Simulation summary

HSEsol run on Mo4TiS8Se2, W atom occupying a Mo lattice site (site 2 of 4) in a sheet, 1 in every 8 substituted finished: calculated largest gap near E_F = 1.115 eV, calculated energy gap between occupied and unoccupied states = 0.344 eV
BLYP run on Ti2Si5C7 (space group R3m), P atom occupying a Si lattice site (site 2 of 5), with 20% phosphorus (remark: doubtful: the moment doesn't fit the electron count, so bands are partly filled on this k-mesh) finished: calculated largest gap near E_F = 1.070 eV, calculated energy gap between occupied and unoccupied states = 0.000 eV
r²SCANh run on Al2In5Sb7 (space group Cm), B atom occupying an Al lattice site (site 1 of 2), 1 in every 6 substituted finished: calculated largest gap near E_F = 0.494 eV, calculated energy gap between occupied and unoccupied states = 0.494 eV
DFT-LDA run on AgVF6 (space group R-3), Au substituting for Ag, 1 in 4 finished: calculated largest gap near E_F = 0.802 eV, calculated energy gap between occupied and unoccupied states = 0.802 eV
HSE06 hybrid DFT run on Al3P2As (space group Cmc2_1), Sn atom occupying an Al lattice site (site 2 of 3), 1 in every 36 substituted finished: calculated largest gap near E_F = 2.226 eV, calculated energy gap between occupied and unoccupied states = 0.000 eV
HISS+SOC run on ordered Ga0.25Al0.75Sb (space group I-42m) finished: calculated largest gap near E_F = 1.423 eV, calculated energy gap between occupied and unoccupied states = 1.423 eV
GW (G0W0 from r²SCAN) run on BaH2O7Cl2 (space group C2/c) finished: calculated largest gap near E_F = 9.031 eV, calculated energy gap between occupied and unoccupied states = 9.031 eV
HISS run on ZrBrCl, sheet finished: calculated largest gap near E_F = 1.215 eV, calculated energy gap between occupied and unoccupied states = 1.215 eV
HSE06 hybrid DFT run on α′-gallium(III) sulfide (space group Cc), Hg atom occupying a Ga lattice site (site 1 of 2), 1 in every 16 substituted finished: calculated largest gap near E_F = 2.186 eV, calculated energy gap between occupied and unoccupied states = 0.576 eV, total magnetic moment per cell = 1 μB, maximum local spin moment = 0.447 μB; vs experimental value: undoped Ga2S3 (Cc): band gap = 3.2 eV
CAM-B3LYP run on zinc-blende Si0.5Ge0.5, Re atom occupying a Si lattice site, 1 in every 27 substituted (remark: doubtful) finished: calculated largest gap near E_F = 3.524 eV, calculated energy gap between occupied and unoccupied states = 3.524 eV; vs experimental value: Si0.5Ge0.5 (alloy, amorphous): optical gap = 1.45 eV (film, hydrogenated a-Si,Ge:H, about 50 at.% Ge, glow discharge, Tauc plot)
HSE06 hybrid DFT run on Cu3BaO4 (space group Cmmm), Te atom occupying a Cu lattice site (site 2 of 2), 1 in every 12 substituted (remark: doubtful) finished: calculated largest gap near E_F = 1.255 eV, calculated energy gap between occupied and unoccupied states = 0.155 eV, total magnetic moment per cell = 5 μB, maximum local spin moment = 0.661 μB
r²SCAN+rVV10 run on Cs2InF5 (space group P4/mmm) finished: calculated largest gap near E_F = 5.873 eV, calculated energy gap between occupied and unoccupied states = 5.873 eV
HSE06 hybrid DFT run on ordered Mg0.75Zn0.25O (space group Imm2), Al atom occupying a Zn lattice site, 1 in every 8 substituted finished: calculated largest gap near E_F = 4.027 eV, calculated energy gap between occupied and unoccupied states = 0.000 eV
HSE06 hybrid DFT run on SrSi7P10 (space group P1), Te atom occupying a P lattice site (site 10 of 10), with 2.5% tellurium finished: calculated largest gap near E_F = 1.233 eV, calculated energy gap between occupied and unoccupied states = 0.000 eV
vdW-DF run on Cu2MnGeS4 (space group Pmn21), neutral Ge-on-Mn antisite, 32-atom cell finished: calculated largest gap near E_F = 0.559 eV, calculated energy gap between occupied and unoccupied states = 0.559 eV; vs experimental value: undoped Cu2MnGeS4 (orthorhombic wurtz-stannite, Pmn21): band gap = 2.21 eV (powder, diffuse reflectance UV-vis-NIR)
PBEsol0 run on pyrochlore calcium pyrotantalate, Pt atom occupying a Ta lattice site, 1 in every 8 substituted finished: calculated largest gap near E_F = 3.006 eV, total magnetic moment per cell = 1 μB, maximum local spin moment = 0.201 μB
r2SCAN meta-GGA run on AuKS3 (space group C2/c) finished: calculated largest gap near E_F = 2.024 eV, calculated energy gap between occupied and unoccupied states = 2.024 eV
r2SCAN meta-GGA run on ordered Ge0.4Si0.6 (space group I-4m2), Sn atom occupying a Si lattice site (site 2 of 3), 1 in every 18 substituted finished: calculated largest gap near E_F = 0.623 eV, calculated energy gap between occupied and unoccupied states = 0.623 eV
r²SCAN+D3(BJ)-ATM run on Ca2BaP2 (space group P-3m1), neutral P monovacancy, 45-atom supercell finished: calculated largest gap near E_F = 0.897 eV, calculated energy gap between occupied and unoccupied states = 0.000 eV
DD-r²SCANH run on CaRb2Cl2I2 (space group I4/mmm), neutral Cl monovacancy, 35-atom supercell finished: calculated largest gap near E_F = 3.496 eV, calculated energy gap between occupied and unoccupied states = 2.626 eV, total magnetic moment per cell = 1 μB, maximum local spin moment = 0.037 μB
DFT (PBEsol) run on GaIn2Sc2N5 (space group R-3m) finished: calculated largest gap near E_F = 1.623 eV, calculated energy gap between occupied and unoccupied states = 1.623 eV
N12-SX run on K2TeI4 (space group I4/mmm) finished: calculated largest gap near E_F = 2.419 eV, calculated energy gap between occupied and unoccupied states = 2.419 eV
HSE06+D3(BJ) run on Bi2MgTe4 (space group R-3m), neutral Bi monovacancy, 28-atom supercell (remark: doubtful: the moment doesn't fit the electron count, so bands are partly filled on this k-mesh) finished: calculated largest gap near E_F = 1.028 eV, calculated energy gap between occupied and unoccupied states = 0.000 eV, total magnetic moment per cell = 2.5 μB, maximum local spin moment = 0.472 μB
r²SCAN+D3(BJ)-ATM run on ZnV2O4 (space group R3m), neutral O vacancy (site 2 of 4), 28-atom cell finished: calculated largest gap near E_F = 0.337 eV, calculated energy gap between occupied and unoccupied states = 0.000 eV
SCAN0 run on orthorhombic CaTiO3 (space group Pnma), Ba substituting for Ca, 1 in 8 finished: calculated largest gap near E_F = 4.923 eV, calculated energy gap between occupied and unoccupied states = 4.923 eV; vs experimental value: undoped CaTiO3 (orthorhombic perovskite, Pnma): band gap = 3.5 eV
evGW0@PBEsol run on Sr3NBi (space group Pm-3m) finished: calculated largest gap near E_F = 0.414 eV, calculated energy gap between occupied and unoccupied states = 0.414 eV; vs experimental value: optical gap = 0.89 eV (at an unstated temperature, by diffuse reflectance, on a powder)
HSE06 hybrid DFT run on InGa3Al3As7 (space group Cm), neutral As vacancy (site 3 of 7), 42-atom cell finished: calculated largest gap near E_F = 0.330 eV, calculated energy gap between occupied and unoccupied states = 0.000 eV
r²SCAN+D4 run on PNF2 (space group Cmc21), Sb substituting for P, 1 in 8 finished: calculated largest gap near E_F = 3.843 eV, calculated energy gap between occupied and unoccupied states = 3.843 eV
HSE06 hybrid DFT run on Ga3InP2As2 (space group R3m), neutral Ga-on-P antisite (site 3 of 4), 48-atom supercell (remark: doubtful: the moment doesn't fit the electron count, so bands are partly filled on this k-mesh) finished: calculated largest gap near E_F = 0.513 eV, calculated energy gap between occupied and unoccupied states = 0.000 eV, total magnetic moment per cell = 1 μB, maximum local spin moment = 0.155 μB
r²SCAN+D3(BJ) run on Cd4Mg2SeTe5 (space group P3m1), neutral Cd-on-Te antisite (site 2 of 5), 48-atom supercell finished: calculated largest gap near E_F = 0.780 eV
DSH run on calcium metaniobate (space group C2/m), neutral Ca monovacancy, 36-atom supercell finished: calculated largest gap near E_F = 3.247 eV, calculated energy gap between occupied and unoccupied states = 1.961 eV, total magnetic moment per cell = 2 μB, maximum local spin moment = 0.679 μB
HSE06 hybrid DFT run on Zn5HgS4Se2 (space group P1), Mg atom occupying a Zn lattice site (site 1 of 5), 1 in every 10 substituted finished: calculated largest gap near E_F = 2.081 eV, calculated energy gap between occupied and unoccupied states = 2.081 eV